r²SCAN predicts that Sc2MgHfGa2B7 (0001) [R-3m] has a specific surface energy of 0.77 J/m^2.
RPBE gives the (001) surface of Zr2Cd3 [I4/mmm] (slab: large) (remark: relaxed again to a volume 10% larger than its try's) a DFT (RPBE) adsorption energy for H* of 0.27 eV, a DFT-RPBE OH adsorption energy of -0.06 eV and a RPBE-calculated ΔE_ads(H) − ΔE_ads(OH) of 0.33 eV.
r²SCAN gives Mg26O25 [Pmmm] a D_calc of 3.03 g/cc, a decomposition energy ΔEd (compound minus competing phases) of 122 meV per atom, a cohesive energy of 5.06 eV atom⁻¹ and a N(EF) of 0.05 per eV per atom.
r²SCAN gives La7Ti8Sb8AsO48 (11-20) [P3] a specific surface energy of 1.17 J/m^2.
an estimate of Ce³⁺'s light (PBEsol ΔSCF and a learned potential's force constants, scaled to measurement) predicts that Sr2CaAlO4F [Ima2] has an estimated Ce³⁺ 5d–4f photoluminescence (PL) energy of 2.98 eV.
optB86b-vdW gives Li6CaTe4 [P42/nmc] a D_calc of 3.32 g/cc and a decomposition energy ΔEd (compound minus competing phases) of 84 meV per atom.
r²SCAN predicts that Ba2Pd6Si [Fm-3m] has an average volume per atom of 19.8 Å3/atom.
r²SCAN predicts that CsPtGa2 [R-3m] has a total magnetic moment per atom of 0.00 μB/atom.
r2SCAN+rVV10 gives LiGa4As3Se2 [I-4m2] an average volume per atom of 22.6 Å3/atom.
r²SCAN gives NbV2O6 [P21] a G of 104 GPa and an elastic modulus (E) of 272 GPa.
the learned potential PET-OMATPES, at its own relaxed structure and not DFT's gives YCo3Si2 [P6/mmm] a mean atomic volume of the MLFF-optimized structure of 13.34 Å3/atom, an E_f (MLIP energies, MLIP-relaxed geometries) of -0.606 eV atom⁻¹ and an energy relative to competing phases from a machine-learning potential at its own optimized geometries of 34 meV per atom.
r²SCAN gives CoNi2B3 (111) [Cmcm] a specific surface energy of 1.87 J/m^2.
PET-MAD predicts that the (112) surface of Ba2Zn2As2O [P-4m2] has a MLIP molecular adsorption energy of CH4 (MLIP-relaxed structures) of -0.18 eV.
r²SCAN gives Ba3Si6O9N4 [P3] a bulk modulus B of 93 GPa.
an optimally tuned hybrid (PBE-based, with a spin-orbit correction) predicts that InGa2O3N [R3m] has a calculated lowest direct band gap minus fundamental band gap from the optimally tuned hybrid of 0.00 eV.
r²SCAN gives ThPdIn [P-62m] a D_calc of 10.76 g/cc, a decomposition energy ΔEd (compound minus competing phases) of -53 meV per atom, a cohesive energy of 4.96 eV atom⁻¹ and a N(EF) of 0.48 per eV per atom.